{"compound": "InGaP₂", "space_group": "Cm", "system": "+1.5% [100] uniaxial strain, lateral dimensions fixed", "lab value": "unstrained InGaP2 (alloy, F-43m): band gap 1.9 eV (295 K)", "method": "PBE0@PBE", "computed band gap Eg [eV]": 2.01}
{"compound": "marcasite-type OsP₂", "system": "under uniaxial strain of +1.6% in the [010] direction", "method": "r²SCAN", "remark": "doubtful", "direction-averaged optical dielectric constant": 16.16, "n_avg (long-wavelength limit, mean over directions)": 4.020}
{"compound": "MoTe₂", "system": "two-dimensional structure", "method": "HSE06", "computed band gap Eg [eV]": 0.00}
{"compound": "CdSO₄", "space_group": "I4̄", "method": "HSE06@PBE", "computed band gap Eg [eV]": 5.47}
{"compound": "MgZn3O4", "space_group": "Amm2", "method": "WC", "directionally averaged hole effective mass (harmonic mean) [m0]": 0.692}
{"compound": "PbSnZnS3", "space_group": "I4mm", "method": "PET-OMAD-S (machine-learned potential)", "lowest q = 0 optical phonon frequency ν_opt (minus sign if imaginary) [cm-1]": -133.2}
{"compound": "rutile TaO2", "space_group": "P42/mnm", "lab value": "TaO2 (I41/a): volume 11.31 Å³/atom (diffraction)", "method": "r²SCAN", "average volume per atom [Å³ per atom]": 11.8}
{"compound": "periclase (MgO)", "method": "GGA-PBEsol", "remark": "doubtful: it includes the strain energy of another functional's geometry", "total energy per atom referenced to the wurtzite (B4) structure [meV per atom]": -116.2}